Compound & Space group & Case & Theory & Computed minimum direct band gap [eV] & lab value \\
\hline
CuAu-ordered GaAlN2 & P-4m2 & -3% uniaxial strain along [001] & DFT-HSE06 & 4.247 & - \\
S8SiSn3 & P-3m1 & - & DFT-HSE06 & 2.261 & - \\
Li4N4NbSc & P2/m & - & HSE03 & 1.714 & - \\
BeLiP & P4/nmm & +0.5% biaxial strain in the (001) plane & DFT (LDA) & 1.526 & - \\
H3Li2Na & P-3m1 & +2% uniaxial strain along [11-20] & DFT-PBEsol & 3.599 & - \\
MgO2Zn & P3m1 & - & r²SCAN+rVV10 & 2.241 & MgO2Zn (alloy, P63mc): band gap 4.5 eV (film) \\
CaCdO6Si2 & C2/c & - & DFT-PBEsol & 3.801 & - \\
C2CsLuO6 & C2/c & at 5 GPa & MS2 & 5.010 & - \\